According to r2SCAN meta-GGA, Y₂RuNiGe₄ in Amm2 (remark: without LO-TO splitting) has an ω_max(Γ) of 294 1/cm. According to DFT (PBEsol), RhPt3 in Pm-3m (-1.2% biaxial strain in the (001) plane) (remark: without LO-TO splitting) has an ω_max(Γ) of 218 1/cm. According to SevenNet-0 (machine-learned potential), Ag₂CuAl₂ in I4/mmm (remark: without LO-TO splitting) has an ω_max(Γ) of 299 1/cm. At the MACE-MPA-0 (machine-learned potential) level, SrCu₄Ge₃ in P4/mmm (remark: without LO-TO splitting) shows an ω_max(Γ) of 197 1/cm. According to PET-OMat-S (machine-learned potential), Co₃Al₂Si in P3̄m1 (remark: without LO-TO splitting) has an ω_max(Γ) of 369 1/cm. According to SevenNet-0 (machine-learned potential), CrVMoN₃ in P3m1 (remark: without LO-TO splitting) has an ω_max(Γ) of 834 1/cm. At the DFT (PBEsol) level, barium titanium selenide in P3m1 (remark: without LO-TO splitting) shows an ω_max(Γ) of 295 1/cm. As measured, CuS2 (Pa-3) has a highest zone-centre phonon of 512 cm⁻¹ (powder, Raman scattering in a diamond anvil cell). According to rev-vdW-DF2, copper disulfide in R3̄m (remark: without LO-TO splitting) has an ω_max(Γ) of 271 1/cm. According to DFT (PBEsol), Ni₆InSb in P4/mmm (remark: without LO-TO splitting) has an ω_max(Γ) of 262 1/cm. At the DFT (PBEsol) level, Sr3Al2In4 in C2/m (remark: without LO-TO splitting) shows an ω_max(Γ) of 262 1/cm. According to DFT (PBEsol), In₃Ga₂N₅ in I4̄m2 (remark: without LO-TO splitting) has an ω_max(Γ) of 623 1/cm. At the EAM (force field) level, Ni₇Cu₂ in P6̄2m (remark: without LO-TO splitting) shows an ω_max(Γ) of 288 1/cm. At the DFT (PBEsol) level, NaZn₂AlSe₄ in I4̄2m (remark: without LO-TO splitting) shows an ω_max(Γ) of 357 1/cm. At the r2SCAN meta-GGA level, Mo₃IrN in Pm3̄m (remark: without LO-TO splitting) shows an ω_max(Γ) of 630 1/cm. At the PET-OMAD-S (machine-learned potential) level, V₂B in I4/mcm (remark: without LO-TO splitting) shows an ω_max(Γ) of 616 1/cm. According to r2SCAN meta-GGA, Hg₂MgO₃ in Cmc2₁ (remark: without LO-TO splitting) has an ω_max(Γ) of 574 1/cm. According to r2SCAN meta-GGA, TaMo in Pm3̄m (on the lattice of MoW) (remark: without LO-TO splitting) has an ω_max(Γ) of 248 1/cm. At the SevenNet-0+D3(BJ) (machine-learned potential) level, YSeF in C2/m (remark: without LO-TO splitting) shows an ω_max(Γ) of 305 1/cm. At the PET-OMat-S (machine-learned potential) level, HfTi₂Ni₄Sb₄ in Ama2 (remark: without LO-TO splitting) shows an ω_max(Γ) of 262 1/cm. At the DFT (PBEsol) level, RaSnCl₆ in R3̄ (remark: without LO-TO splitting) shows an ω_max(Γ) of 300 1/cm. At the PET-OMat-S (machine-learned potential) level, Sc₄AgNi₂Li in R3̄m (remark: without LO-TO splitting) shows an ω_max(Γ) of 387 1/cm. At the DFT (PBEsol) level, Y₄As₃P in Pm3̄m (remark: without LO-TO splitting) shows an ω_max(Γ) of 238 1/cm. At the EAM (force field) level, L12 PtCo₃ (remark: without LO-TO splitting) shows an ω_max(Γ) of 278 1/cm. At the PET-OMat-S (machine-learned potential) level, Pu₂Pt₂Ga in P4/mbm (remark: not the ground state; without LO-TO splitting) shows an ω_max(Γ) of 137 1/cm.